{"compound": "SnSi4Ge5", "space_group": "#119", "method": "PW91", "theoretical E_g (direct) [eV]": 0.282}
{"compound": "Hf3CN2", "space_group": "#182", "system": "ε_biax = +1.6% in the (0001) plane", "method": "DFT (PBEsol)", "volume per atom [Å³ per atom]": 12.0}
{"compound": "Ag3Cu3Sn2", "space_group": "#6", "system": "+2% strain applied along the [001] axis", "method": "DFT (PBE)", "lattice parameter along the a axis [angstrom]": 5.036, "unit cell dimension b [angstrom]": 4.594, "c lattice constant [angstrom]": 5.943, "calculated density [g/cm³]": 9.082, "mean nearest-neighbor separation [angstrom]": 2.795, "shortest bond length from Ag to its first coordination sphere [angstrom]": 2.743}
{"compound": "PbSrTi2O6", "space_group": "#225", "method": "DFT (PBEsol)", "Voigt-Reuss-Hill Poisson ratio ν_VRH": 0.260, "aggregate compressional wave velocity V_P [km/s]": 6.991, "shear sound speed (polycrystalline) [km/s]": 3.982, "Debye temperature from elastic wave velocities [K]": 576.4}
{"compound": "IrRhCo2", "space_group": "R-3m", "method": "DFT (PBE)", "average DOS within approximately ±0.2 eV of the Fermi level [states/eV per atom]": 1.501, "mean Fermi velocity ⟨v_F⟩ [10⁵ m/s]": 3.371, "spin polarization near the Fermi level [%]": -18.34, "largest local spin magnetic moment μ_spin [μB]": 1.686, "Drude ħω_p (rms average over x, y and z) [eV]": 7.089, "bare in-plane plasma frequency ω_p,ab [eV]": 7.388}
{"compound": "CdGeI4", "space_group": "Pm", "system": "-2.25% uniaxial strain along [010]", "method": "PBE+D3(BJ)", "energy relative to the unstrained structure [meV per atom]": 2.126, "σ_uniaxial (tensile > 0) [GPa]": -0.865}
{"compound": "GaAlP2", "space_group": "#115", "system": "ε_biax = -0.5% in the (001) plane", "method": "DFT (PBE)", "minimum optical phonon frequency ω_min at the Γ point (imaginary modes negative) [cm^-1]": 121.5, "average high-frequency dielectric constant": 9.317, "long-wavelength index of refraction (isotropic average)": 3.052}
{"compound": "Al2NP", "space_group": "#156", "method": "HSEsol", "theoretical VBM–CBM gap [eV]": 0.24}
{"compound": "V2O5", "space_group": "R-3m", "method": "PBE+U", "theoretical E_g (direct) [eV]": 2.264, "measured": "V2O5 (Pmmn): smallest direct gap = 2.3 eV (powder, diffuse reflectance)"}
{"compound": "TiSiC2", "space_group": "P3m1", "system": "+1% uniaxial strain along [0001]", "method": "DFT (PBEsol)", "lattice parameter along the a axis [angstrom]": 3.232, "c lattice constant [angstrom]": 5.108, "calculated density [g/cm³]": 3.594, "mean nearest-neighbor separation [angstrom]": 1.916, "shortest bond length from C to its first coordination sphere [angstrom]": 1.885, "maximum first-shell bond length around carbon [angstrom]": 2.112}
{"compound": "WRh3", "space_group": "#194", "system": "ε_biax = -1% in the (0001) plane", "method": "DFT (PBE)", "lattice parameter along the a axis [angstrom]": 5.450, "c lattice constant [angstrom]": 4.406, "calculated density [g/cm³]": 14.44, "mean nearest-neighbor separation [angstrom]": 2.707, "shortest bond length from W to its first coordination sphere [angstrom]": 2.707, "maximum first-shell bond length around tungsten [angstrom]": 2.725, "measured": "unstrained WRh3 (P63/mmc): a = 5.453, c = 4.35 Å (diffraction)"}
{"compound": "ScGaAl2N4", "space_group": "#10", "method": "mBJ", "harmonic mean of the directional hole effective masses [mₑ]": 0.681}